Simulation summary

compound, space group, system, method, remark, result, experiment
monoclinic Ag3Cu2NiSn2, Pm, "biaxial ε∥ = +4.5%, (001) plane", DFT-PBEsol, -, density of states N(E) averaged over approximately EF ± 0.2 eV 0.372 states/eV per atom; strain energy per atom 28.23 meV atom⁻¹; half-trace of the in-plane stress tensor (compression negative) 6.123 GPa, -
Mo3WSe8, Imm2, -, rev-vdW-DF2, -, atomic volume 20.6 Å³ per atom, -
Ti3Se2Te4, P3m1, -, PBE+D3(BJ), -, atomic volume 23.7 Å³ per atom, -
rhombohedral BiSb3Se2Te4, R3m, -, DFT-HSE06, doubtful: the gap is so narrow that the bands may be crossed or inverted, calculated lowest direct bandgap 0.058 eV, -
Mn2STe, Cm, -, DFT-PBE, doubtful, density of states N(E) averaged over approximately EF ± 0.2 eV 0.358 states/eV per atom; spin polarization near EF -34.50 %, -
4H hexagonal Ag, -, -, DFT-PBE, -, a-axis length 2.919 Å; c-axis lattice parameter 9.669 Å; mass density 10.04 g/cm³; average nearest-neighbor distance 2.919 Å; distance from silver to the closest atom in its first coordination shell 2.919 Å; maximum first-shell Ag–neighbour separation r_max 2.947 Å, "a = 2.886, c = 10 Å (diffraction); Ag (phase not stated): density 10.5 g/cm³ (293 K, cubic)"
K2TaNbO6, P4/mmm, -, WC, -, calculated lowest direct bandgap 1.980 eV, -
monoclinic Mg3Zn4O7, Cm, "Cm site ordering, fraction of unlike pairs = 43%", MACE-MPA-0 (machine-learned potential), -, atomic volume 12.3 Å³ per atom, -
alpha-Ti, P63/mmc, +1.6% biaxial strain in the (0001) plane, DFT-PBEsol, -, a-axis length 2.943 Å; c-axis lattice parameter 4.521 Å; mass density 4.689 g/cm³; average nearest-neighbor distance 2.828 Å; distance from titanium to the closest atom in its first coordination shell 2.828 Å; maximum first-shell Ti–neighbour separation r_max 2.943 Å, "unstrained Ti (P63/mmc): density 4.5 g/cm³ (wire); unstrained Ti (α, hcp, P63/mmc): a = 2.95, c = 4.72 Å (phase stable below 880 C)"
orthorhombic Ta3Nb3Sn2, Pmm2, -, MACE-MPA-0 (machine-learned potential), without LO-TO splitting, highest-frequency Γ mode without LO–TO splitting 158 1/cm, -
Pd2HgNiO4, C2/m, -, DFT (LDA), -, enthalpy of formation -0.64 eV/atom, -
WO3, Pm-3m, -, PET-OMat-S (machine-learned potential), -, atomic volume 14.3 Å³ per atom, WO3 (P21/c): volume 13.24 Å³/atom (diffraction)
Y2CdSe4, P3m1, at 1 GPa, B3LYP, -, calculated lowest direct bandgap 1.655 eV, -
cubic NaSbF6, Fm-3m, -, AM05, doubtful, directional harmonic mean hole mass ⟨1/mh*⟩⁻¹ 5.001 mₑ, -
tetragonal RbInH4, I-4m2, -, DFT-PBEsol, -, enthalpy of formation -0.04 eV/atom, -
rock-salt GaN, -, under an applied pressure of 10 GPa, GFN1-xTB (tight binding), -, isotropic shear modulus μ (Hill approximation) 82.62 GPa; aggregate Young's modulus Y (VRH) 210.7 GPa; enthalpy with the P63/mmc phase taken as zero 82.66 meV atom⁻¹, "GaN (P63mc) at ambient pressure: shear modulus 120 GPa (isotropic average); GaN (wurtzite, P63mc) at ambient pressure: Young's modulus 287 GPa"
rhombohedral InGa4N5, R3m, -, GFN1-xTB (tight binding), -, incompressibility 94 GPa, -
monoclinic Au3Cd2, C2/m, +1% axial strain in the [010] direction, DFT-PBEsol, -, density of states N(E) averaged over approximately EF ± 0.2 eV 0.269 states/eV per atom; strain energy per atom 0.137 meV atom⁻¹; axial stress under uniaxial loading (tensile positive) 0.433 GPa, -
AuInCr4Se8, F-43m, -, DFT (LDA), doubtful: it includes the strain energy of another functional's geometry, enthalpy of formation -0.33 eV/atom, -
SnGe, F-43m, -, DFT-PBE, -, incompressibility 44 GPa, -
2H-SnS2, P-3m1, "biaxial ε∥ = +1.6%, (0001) plane", GW (G0W0 from LDA), -, calculated Eg 1.91 eV, "unstrained SnS2 (2H polytype, hexagonal layered, P-3m1): band gap 2.25 eV (single crystal, 300 K, FTIR optical absorption)"
ZrSSe, P3m1, -, PBE+D3(BJ), -, enthalpy of formation -1.50 eV/atom, -
monoclinic Na2V2O3F2, C2/m, -, DFT-r2SCAN, -, magnetization M 0.00 μ_B/atom, -
trigonal MnVAsP, P3m1, under an applied pressure of 3 GPa, DFT-PBEsol, -, atomic volume 13.2 Å³ per atom, -